La2MgZnN (P4/mmm), at 3 GPa | r2SCAN meta-GGA | volume: 21.8 Å^3/atom
Ge1 Mg1 O6 Sc2 (No. 146) | DFT (PBEsol) | bulk elastic modulus: 167 GPa
Cu1 Ge1 P2 (No. 122), +2% (001) biaxial strain | HSE06 hybrid DFT | volume: 19.0 Å^3/atom
ordered Al<sub>0.5</sub>In<sub>0.5</sub>SiS<sub>3</sub> (No. 8), +1.2% uniaxial deformation along [100] | r2SCAN+D3(BJ) | volume: 20.9 Å^3/atom
Sr2Ir2AlSi (P4mm) | HSE12 (remark: without LO-TO splitting) | highest optical phonon frequency at Γ: 368 cm-1
Hf3WO8 (Immm) | HSE12 (remark: doubtful) | calculated lowest direct bandgap: 1.446 eV
Sr<sub>2</sub>NCl (strontium nitride chloride) (No. 166), in the Ba<sub>2</sub>NCl lattice | DD-RSH-CAM | calculated lowest direct bandgap: 3.204 eV
Au1 Pt1 Sr8 (No. 12) | HSE06 hybrid DFT | calculated VBM–CBM gap: 0.00 eV
O2 Pd1 Rb2 (No. 36) | DFT (PBEsol) | bulk elastic modulus: 56 GPa
LaNi4Ge (Cmmm) | DFT (PBEsol) (remark: without LO-TO splitting) | highest optical phonon frequency at Γ: 291 cm-1
B4 Ti1 V1 (No. 191), superlattice with a 2 + 2 repeat | r2SCAN meta-GGA | bulk resistivity at room temperature: 11.4 μΩ·cm
As1 Br4 Fr2 I1 (No. 107) | r2SCAN meta-GGA (remark: doubtful) | harmonic mean of the directional hole effective masses: 2.051 m_0
MgV<sub>2</sub>O<sub>6</sub> (magnesium metavanadate) (No. 12), -2.4% biaxial strain parallel to (010), zero out-of-plane strain | DFT (PBEsol) | wavenumber of the lowest-lying optical phonon at the Brillouin zone centre (negative if imaginary): 112.7 cm-1
Cs1 O2 Sc1 (No. 129) | vdW-DF-cx | volume: 18.7 Å^3/atom
Au2AgSn (I-4m2) | TM | volume: 18.3 Å^3/atom
Cr4 N1 (No. 65), 2.5 GPa | AM05 | DOS within ~0.2 eV of E<sub>F</sub>: 1.051 states/eV per atom
A15 Mo<sub>3</sub>Ir | r2SCAN meta-GGA | DOS within ~0.2 eV of E<sub>F</sub>: 1.038 states/eV per atom
GaNbO<sub>4</sub> (gallium niobate) (No. 12), -1.5% (001) biaxial strain | r2SCAN meta-GGA | volume: 12.2 Å^3/atom; vs expt.: unstrained GaNbO4 (C2): volume = 12.59 Å³/atom (diffraction)
Ag3CeBi2 (P-3m1) | HSE06 hybrid DFT | volume: 25.0 Å^3/atom
Ba1 Cu1 Sn3 (No. 107) | BEEF-vdW | DOS within ~0.2 eV of E<sub>F</sub>: 0.307 states/eV per atom
ordered MnAlSi<sub>0.75</sub>Ge<sub>0.25</sub> (No. 107) | DFT-LDA (remark: doubtful: it includes the strain energy of another functional's geometry) | ΔH<sub>mix</sub> relative to MnAlGe (P4/nmm) and MnAlSi (P4/nmm): 4.738 meV atom⁻¹
O4 W1 Y1 (No. 65), -3% biaxial strain parallel to (001), zero out-of-plane strain | HSE06 hybrid DFT | DOS within ~0.2 eV of E<sub>F</sub>: 0.341 states/eV per atom | strain energy: 31.62 meV atom⁻¹ | half-trace of the in-plane stress tensor (compression negative): -13.71 GPa
Ba2 Cl1 N1 (No. 166) | PBE0@PBE | calculated lowest direct bandgap: 2.697 eV
B1 Br2 Cs1 Mg1 O3 Zn1 (No. 146) | vdW-DF-cx | average electron effective mass: 0.45 m_0
Ba1 Mo2 O4 (No. 74) | WC | max. atomic spin moment m<sub>s</sub>: 1.981 μB
MgRuCoSi (F-43m) | SevenNet-0 (machine-learned potential) | volume: 12.7 Å^3/atom
AgCuAl4 (R-3m) | DFT (PBEsol) | bulk resistivity at room temperature: 5.7 μΩ·cm
Al3 Cu1 Pd4 (No. 123) | r2SCAN+SOC | DOS within ~0.2 eV of E<sub>F</sub>: 0.335 states/eV per atom
AuAg (P-6m2) | DFT (PBEsol) (remark: without LO-TO splitting) | highest optical phonon frequency at Γ: 145 cm-1
ordered MgSn<sub>0.5</sub>Si<sub>0.5</sub>O<sub>3</sub> (No. 146) | DFT-LDA | volume: 9.7 Å^3/atom
Hg₂Ge₂P₃As (C2, monoclinic) | DFT (PBEsol) | volume: 22.8 Å^3/atom
BaSiF<sub>6</sub> (barium fluorosilicate) (No. 166), +1% uniaxial deformation along [0001] | DFT-LDA | wavenumber of the lowest-lying optical phonon at the Brillouin zone centre (negative if imaginary): -68.23 cm-1